arsenic triselenide (C2/m, no. 12)
functional: r²SCAN+rVV10
average volume per atom: 24.2 Å3/atom
experimental value: volume = 23.13 Å³/atom (diffraction)

Sr2YF7 (P1, no. 1)
functional: r²SCAN
average volume per atom: 14.0 Å3/atom

Ga2Sn2O5 (C2/m)
functional: r²SCAN+rVV10
average volume per atom: 15.3 Å3/atom

Sc4MgMn (F-43m, no. 216)
functional: r²SCAN
average volume per atom: 22.9 Å3/atom